{"formula": "monoclinic scandium gallium nitride (Sc₃GaN₄)", "sg": "C2/m", "case": "(010) face, d_slab = 6.2 Å", "xc": "DFT-PBEsol", "ionization potential [eV]": 3.93}
{"formula": "tetragonal Fe-Rh-Pd compound FeRhPd", "sg": "P4/nmm", "case": "(100) face, d_slab = 5.4 Å", "xc": "DFT-PBEsol", "near-Fermi-level density of states (DOS, window half-width ≈ 0.2 eV) [states/eV per atom]": 1.193, "DOS spin polarization near EF [%]": -10.55, "max. atomic spin moment ms [μB]": 3.041}
{"formula": "monoclinic Ti₅Se₃S", "sg": "Cm", "xc": "DFT-r2SCAN", "near-Fermi-level density of states (DOS, window half-width ≈ 0.4 eV) [states/eV per atom]": 0.731, "mixing energy relative to Ti₅Se₄ and Ti₅S₄ in the I4/m structure [meV per atom]": 1.987}
{"formula": "monoclinic zirconium nickel tin antimonide (Zr₁₀NiSnSb₄)", "sg": "C2", "case": "neutral vacancy on the Zr sublattice (15-fold site), 32-atom supercell, referenced to the pure elements", "xc": "DFT-HSE06", "remark": "doubtful: it includes the strain energy of another functional's geometry", "energy of formation [eV]": 2.44}
{"formula": "monoclinic niobium molybdenum tungsten selenide (NbMoWSe₆)", "sg": "Cm", "xc": "HSE06+D3(BJ)", "remark": "doubtful: it includes the strain energy of another functional's geometry", "mixing energy relative to NbMo₂Se₆ and NbW₂Se₆ in the Cm structure [meV per atom]": -0.824}
{"formula": "SrPt3Ga2", "sg": "P6/mmm", "case": "neutral Ga vacancy, 36-atom cell, from the pure elements", "xc": "DFT-r2SCAN", "energy of formation [eV]": 1.96}
{"formula": "rhombohedral calcium mercury iodide (Ca₂HgI₄)", "sg": "R3̄m", "case": "isolated sheet, number of layers: 1", "xc": "DFT-r2SCAN", "ionization potential [eV]": 6.29}
{"formula": "corundum-type Ti2O3", "sg": "R-3c", "case": "Cd substituting for Ti, 1 in 16", "xc": "PBEsol+DMFT", "largest long-lived d-shell local moment in the paramagnetic state [μB]": 0.483, "largest instantaneous d-shell magnetic moment [μB]": 1.415}
{"formula": "NaCl-type YP", "case": "substitutional S impurity at the P site, 1 in every 16 substituted", "xc": "DFT-r2SCAN", "near-Fermi-level density of states (DOS, window half-width ≈ 0.4 eV) [states/eV per atom]": 0.109}
{"formula": "tetragonal cesium gold bromide (Cs₅AuBr₄)", "sg": "I4/mmm", "xc": "AM05", "electron effective mass m* [m_e]": 0.46}
{"formula": "monoclinic strontium calcium gold phosphide (Sr₃CaAu₂P₂)", "sg": "Cm", "xc": "DFT-HSE06", "Voigt–Reuss–Hill shear modulus [GPa]": 15.37, "Hill-averaged Young's modulus [GPa]": 39.58, "mixing energy relative to Sr₂AuP and Ca₂AuP in the R3m structure [meV per atom]": 5.811, "νH": 0.288, "speed of sound (longitudinal, polycrystalline) [km s⁻¹]": 3.197, "transverse sound velocity vt of the polycrystalline aggregate [km s⁻¹]": 1.745}
{"formula": "orthorhombic V-W-Mo compound V₃W₂Mo₃", "sg": "Immm", "case": "(100) face, d_slab = 7.7 Å", "xc": "r2SCAN+SOC", "near-Fermi-level density of states (DOS, window half-width ≈ 0.2 eV) [states/eV per atom]": 0.869}
{"formula": "USi3", "sg": "Pm-3m", "xc": "DFT-r2SCAN", "cell volume per atom [Å³ per atom]": 16.1, "measured": "volume 16.44 Å³/atom (diffraction)"}
{"formula": "trigonal Rb₂KAt₃", "sg": "P3̄m1", "case": "neutral vacancy on the At sublattice (next to 3 K and 3 Rb), 24-atom host supercell", "xc": "AM05", "remark": "doubtful: the moment doesn't fit the electron count, so bands are partly filled on this k-mesh", "total magnetic moment per cell [μB]": 0.889, "max. atomic spin moment ms [μB]": 0.007}
{"formula": "Np2Pt2In", "sg": "P4/mbm", "xc": "DFT-r2SCAN", "remark": "not the ground state", "near-Fermi-level density of states (DOS, window half-width ≈ 0.2 eV) [states/eV per atom]": 0.899, "DOS spin polarization near EF [%]": 45.62, "max. atomic spin moment ms [μB]": 3.652}
{"formula": "trigonal barium rhodium bismuth oxide (BaRhBiO₆)", "sg": "P312", "case": "(112̄0) face, d_slab = 5.4 Å", "xc": "DFT-HSE06", "electron affinity [eV]": 5.64}
{"formula": "alpha-Pt₂Si", "case": "substitutional Zn impurity at the Pt site, 1 in every 16 substituted", "xc": "DFT-PBEsol", "near-Fermi-level density of states (DOS, window half-width ≈ 0.4 eV) [states/eV per atom]": 0.317}
{"formula": "orthorhombic Zr-Cr-Ti-Mn compound Zr₂CrTiMn₂", "sg": "Cmcm", "xc": "HISS", "remark": "doubtful: it relaxed to a cell whose proportions differ from the given one's by over 8%", "near-Fermi-level density of states (DOS, window half-width ≈ 0.4 eV) [states/eV per atom]": 0.461}
{"formula": "rhombohedral Ti-Nb-Ru-Al compound TiNb₂Ru₄Al", "sg": "R3̄m", "case": "substitutional Hg impurity at the Al site, 1 in every 4 substituted", "xc": "DFT-r2SCAN", "substitution energy E_sub [eV]": 2.52}
{"formula": "tetragonal cesium platinum hydride (Cs₂PtH₄)", "sg": "P4₂/mnm", "case": "substitutional Ag impurity at the Pt site, 1 in every 4 substituted", "xc": "DFT-r2SCAN", "substitution energy E_sub [eV]": 3.16}
{"formula": "cubic SnSSe", "sg": "F4̄3m", "case": "substitutional Cl impurity at the S site, 1 in every 16 substituted", "xc": "DFT-HSE06", "calculated widest band gap in the vicinity of the Fermi level [eV]": 1.317, "calculated HOMO-LUMO gap [eV]": 0.000, "measured": "SnSSe (alloy, P-3m1): band gap 1.59 eV (nanostructure, diffuse reflectance)"}
{"formula": "orthorhombic B₄PAsSb₂", "sg": "Pmm2", "case": "neutral P self-interstitial, 64-atom host supercell", "xc": "r2SCAN+rVV10", "remark": "doubtful: the moment doesn't fit the electron count, so bands are partly filled on this k-mesh", "total magnetic moment per cell [μB]": 0.500, "max. atomic spin moment ms [μB]": 0.049}
{"formula": "CuWO4", "sg": "P21/c", "case": "(001) surface, 5.3 Å film", "xc": "DFT-HSE06", "remark": "not the ground state", "E_surf [J/m2]": 0.19}
{"formula": "trigonal Hf₂Ta₂CN₃", "sg": "P3̄m1", "case": "substitutional vanadium impurity at the Ta site, 1 in every 8 substituted", "xc": "DFT-HSE06", "near-Fermi-level density of states (DOS, window half-width ≈ 0.4 eV) [states/eV per atom]": 0.248}